1. In3Ga2Al2As7 (I-4m2): PBEsol (remark: doubtful: the gap is so narrow that the bands may be inverted) direction-averaged hole mass m_h (harmonic mean) 0.064 mₑ
2. tetragonal LaAu2Zn2 (I4/mmm), +1% uniaxial strain along [001]: HSE06 min. optical phonon freq. at Γ (imag. as negative) 58.29 cm⁻¹
3. orthorhombic SrMgGaAl2 (Imm2): SevenNet-l3i5 (machine-learned potential) bulk modulus B_0 46 GPa
4. HfAgCu (I4mm): BEEF-vdW c13 99.34 GPa, c33 158.3 GPa, c44 55.55 GPa, Poisson's ratio (Hill) 0.390
5. rhombohedral BaSrHf2O6 (R3): HSE06+BSE refractive index at 589 nm including excitonic effects 2.029
6. β-cristobalite silicon dioxide (I-42d), +4.5% biaxial strain in the (110) plane: PBEsol min. optical phonon freq. at Γ (imag. as negative) 89.57 cm⁻¹
7. orthorhombic InAlAsSb (Pmm2), at 1 GPa: PBEsol on HSE06 bands+SOC 300 K electron mobility averaged over x, y and z 2914 cm²/(V s), direction-averaged hole drift mobility at 300 K 681.8 cm²/(V s)
8. orthorhombic NbCuZn2 (Cmmm): r2SCAN+SOC volume 14 Å³ per atom
9. orthorhombic SiSn (Imm2), -3% uniaxial strain along [001]: r2SCAN volume 28 Å³ per atom
10. tetragonal Pb2Si3C4Ge (I-4m2): HSE06 electronic density of states near the Fermi level (within about 0.2 eV) 0.051 states/eV per atom
11. Ti3Zn2Cd (Cmmm): HSE06 volume 17 Å³ per atom
12. hexagonal RbYS2 (P63/mmc): WC theoretical band gap E_g 2.3 eV; vs lab value: RbYS2 (R-3m): band gap = 4.04 eV (doped, band edge in photoluminescence excitation)